Eu3In2P4 (space group Pnnm)
functional: HSE06+D3
lattice parameter a: 6.536 Å
b-axis length: 15.863 Å
cell length c: 4.232 Å
measured: a = 6.699, b = 16.097, c = 4.271 Å (90 K, diffraction, on the paper's own axes)

cubic yttrium(III) oxide, geometry optimized with r2SCAN
functional: r2SCANh
calculated VBM–CBM gap: 5.46 eV
measured: band gap 5.6 eV (approximate value)

rock-salt VN (space group Fm-3m)
functional: PBE+U
K_0: 220 GPa
measured: VN (B1, Fm-3m): bulk modulus 268 GPa (film on MgO substrate, may not reflect bulk value)

2-manganese tetraphosphide
functional: BEEF-vdW
lattice parameter a: 5.122 Å
b-axis length: 5.846 Å
cell length c: 5.879 Å
α: 107.34 deg
interaxial angle β: 115.86 deg
unit cell angle ∠(a, b): 93.74 deg
measured: a = 5.861, b = 5.104, c = 5.836 Å (diffraction, on the paper's own axes)